DFT results

Compound; Space group; System; lab value; Functional; Remark; Result
rock-salt NaF; Fm-3m; -; formation enthalpy -136 kcal/mol (rock-salt); RPBE; -; formation energy per atom -2.63 eV/atom
L10 HgPt; -; -; volume 16.88 Å³/atom (diffraction); vdW-DF-cx; -; atomic volume 17.3 Å³/atom
cubic Laves phase Co2Ta; -; -; a = 6.759 Å (MgCu2 type (C15), X-ray diffraction); r²SCAN; -; unit-cell parameter a 6.750 Å
MnSO4; Cmcm; -; -; GGA-PBE; -; theoretical E_gap 2.41 eV
WNiO4; P2/c; -; -; B3LYP; the highest of several in any direction; LO phonon frequency at Γ 895 cm^-1
MnP-type NiSi; -; -; bulk modulus 165 GPa (powder, 300 K, synchrotron X-ray diffraction in a diamond anvil cell); BEEF-vdW; -; compression modulus 161 GPa
vacancy-ordered double perovskite Rb2TeBr6; -; -; optical gap 2.0 eV (300 K, diffuse reflectance); revTPSS; -; theoretical E_gap 2.13 eV
SnP2S6; R3; -; a = 5.999, c = 19.424 Å (layered rhombohedral R3, hexagonal setting); LDA; -; "unit-cell parameter a 5.920 Å; cell length c 18.806 Å"
Cr2O3; R-3c; -; volume 9.64 Å³/atom (298 K, diffraction); revPBE+D3; -; atomic volume 9.6 Å³/atom
A15 Nb3Sn; Pm-3n; -; volume 18.42 Å³/atom (diffraction); PBE+D3; -; atomic volume 18.1 Å³/atom
EuSe2; I4/mcm; -; saturation moment per atom 2.333 μB (tetragonal, single crystal, in a saturating field, 2 K, isothermal magnetisation); r²SCAN; -; net magnetic moment μ 2.33 Bohr magnetons per atom
Mn2Ta Laves phase; -; -; volume 13.26 Å³/atom (diffraction); HSEsol; -; atomic volume 15.3 Å³/atom
tetragonal Nb5Ge3; -; -; a = 10.14, c = 5.15 Å (W5Si3 type); SCAN; -; "unit-cell parameter a 10.159 Å; cell length c 5.114 Å"
calcite-type GaBO3; -; -; -; BLYP; -; formation energy per atom -2.14 eV/atom
MgAl2O4 spinel; Fd-3m; -; C44 154.8 GPa (cubic, single crystal, 298 K); PBE0; -; "C33 284 GPa; C44 154 GPa; C66 154 GPa"
ZrSrO3; Pnma; -; formation enthalpy -1768 kJ/mol (orthorhombic perovskite, powder, 298.15 K, emf third-law analysis combined with binary oxide data); HSE06+D3; -; formation energy per atom -3.52 eV/atom
rock salt GdAs; -; -; volume 25.08 Å³/atom (diffraction); revPBE; -; atomic volume 26.1 Å³/atom
matlockite-type BiOI; -; -; -; GGA-PBE; the highest polar mode's; TO phonon frequency at Γ 436 cm^-1
Tl6SeI4; P4/mnc; -; formation enthalpy -609.7 kJ/mol (298 K, EMF); SCAN; -; formation energy per atom -0.61 eV/atom
Pb2O3; P21/c; -; volume 15.28 Å³/atom (diffraction); vdW-DF2; -; atomic volume 17.4 Å³/atom
NiO; Fm-3m; -; bulk modulus 199 GPa (powder, high-pressure X-ray diffraction); LDA; -; compression modulus 252 GPa
MoCeO4Cl; Pc; -; -; r2SCAN+rVV10; -; atomisation energy per atom 6.06 eV/atom
ilmenite TiCoO3; -; on the r2SCAN+U structure; -; G₀W₀@r2SCAN; -; theoretical Eg^dir 2.52 eV
ZrRb2F6; P-3m1; -; -; r²SCAN; the highest polar mode's; TO phonon frequency at Γ 500 cm^-1
GaY; Cmcm; -; -; LAK; -; net magnetic moment μ 0.13 Bohr magnetons per atom
zinc blende ZnSe; -; on the r2SCAN structure; cohesive energy 125 kcal/mol; diffusion Monte Carlo; -; atomisation energy per atom 2.75 eV/atom
rock salt MgS; -; -; bulk modulus 78.9 GPa; SCAN; -; compression modulus 81 GPa
rutile TiO2; -; -; C33 484 GPa (single crystal, 300 K), C44 124 GPa, C66 193 GPa (rutile, single crystal); RPBE; -; "C33 452 GPa; C44 111 GPa; C66 197 GPa"
PdI2O6; Pbca; -; volume 14.76 Å³/atom (293 K, diffraction); r2SCAN+rVV10; -; atomic volume 14.4 Å³/atom
AuEuSb; P63/mmc; -; -; r2SCAN0; -; formation energy per atom -1.08 eV/atom
colquiriite-type AlSrLiF6; -; -; -; r2SCANh; -; formation energy per atom -3.91 eV/atom
α-Sm; R-3m; -; -; revTPSS; 4f moments left out; net magnetic moment μ 0.00 Bohr magnetons per atom